First-principles data

In2Al2SbAs3 (P3m1) | r2SCANh | calculated Eg^dir 0.982 eV
C4H5N3O5 (P-1), biaxial ε∥ = -0.75%, (001) plane | rVV10 | calculated Eg^dir 2.448 eV
YRhH6 (R-3m) | HSE06 | calculated Eg^dir 2.997 eV
CuLa3S7Zr (P63), biaxial ε∥ = +1.2%, (10-10) plane | GGA-PBEsol | calculated Eg^dir 1.889 eV
Au4Co3IrTe8 (R-3m) | HSE06 (remark: doubtful) | calculated Eg^dir 0.857 eV
GaAl5P5As (P3m1), -3.6% biaxial strain in the (0001) plane | sX-LDA | calculated Eg^dir 2.380 eV
C2Cl4N3P (Cmcm) | HSE06+D3 | calculated Eg^dir 4.969 eV | hole effective mass (harmonic mean over directions) 1.836 m₀
C26H26S2 (P-1), P = 1 GPa | HSE06+D3(BJ) | calculated Eg^dir 3.086 eV | hole effective mass (harmonic mean over directions) 1.677 m₀
POBr3 (Aem2) | r²SCAN | calculated Eg^dir 3.435 eV
γ-Si3N4 (Fd-3m), +1.6% uniaxial strain along [110], other dimensions held | LDA | calculated Eg^dir 3.035 eV; vs observed: unstrained Si3N4 (cubic spinel, Fd-3m): band gap 4.8 eV (powder, soft X-ray absorption and emission spectroscopy)
AsHf2KO6 (Amm2), P = 3 GPa | PBE0@PBE | calculated Eg^dir 6.045 eV
Ge2S3Sn (P21/m), using the SnGe2Se3 cell parameters | r2SCAN+rVV10 | calculated Eg^dir 0.663 eV
C5H4N2O3Se2 (P-1), P = 3 GPa | revPBE0 | calculated Eg^dir 3.789 eV
C2H2N2S (Pnma), at 2 GPa | LDA | calculated Eg^dir 2.067 eV
Sn3Pb3S2Te4 (Pm), -0.5% uniaxial strain along [100] | N12 (remark: doubtful: the gap is so narrow that the bands may be crossed or inverted) | calculated Eg^dir 0.106 eV
As4CaMg5 (P-3m1), biaxial ε∥ = -1%, (0001) plane | LDA | calculated Eg^dir 1.410 eV
CdMg3O6Sn2 (P4mm) | r²SCAN | calculated Eg^dir 1.401 eV
F4Nb3O8Ta (Pmm2) | GW (G0W0@r2SCAN) | calculated Eg^dir 3.539 eV
C6H4S4 (P-1) | SCAN | calculated Eg^dir 2.031 eV
Ga2TeSe (P-3m1), at 8 GPa | HSE12s | calculated Eg^dir 1.406 eV; vs observed: GaTe0.5Se0.5 (alloy, monoclinic, C2/m): band gap 1.8 eV (nanostructure, photoluminescence)
trigonal selenium | HSE06@PBE | calculated Eg^dir 1.692 eV; vs observed: smallest direct gap 1.95 eV (at an unstated temperature)
HgPbSe2 (Pmc21) | SCAN0 | calculated Eg^dir 2.424 eV | median ħω of optical transitions 5.206 eV
BaS6Ta2 (C2/m) | HSE06 | calculated Eg^dir 2.173 eV | hole effective mass (harmonic mean over directions) 0.592 m₀
Hg2S3SeZn2 (R3m) | GGA-PBEsol | calculated Eg^dir 0.161 eV
As3In4Na4P (P1) | r2SCAN+SOC | calculated Eg^dir 0.754 eV
chalcopyrite magnesium germanium phosphide, P = 3 GPa | GGA-PBEsol | calculated Eg^dir 1.155 eV; vs observed: MgGeP2 (sphalerite, F-43m) at ambient pressure: band gap 2.0 eV
S10SnTi4 (C2/m) | rev-vdW-DF2 (remark: doubtful: the gap is so narrow that the bands may be crossed or inverted) | calculated Eg^dir 0.207 eV
AsBaK (P-62m), using the KBaSb cell parameters | MS2 | calculated Eg^dir 0.645 eV
Cs4Mg2Cd2Sb3As (Fmm2) | MS-B86bl | calculated Eg^dir 0.515 eV
B8P6SbAs (Amm2) | GW (G0W0@r2SCAN) | calculated Eg^dir 1.841 eV
As2AuGa3Se2 (P-4m2) | HSE06 | calculated Eg^dir 0.364 eV | hole effective mass (harmonic mean over directions) 0.104 m₀
C14H8Se2 (P21/c), biaxial ε∥ = +2%, (100) plane | r2SCAN+D3(BJ) | calculated Eg^dir 2.593 eV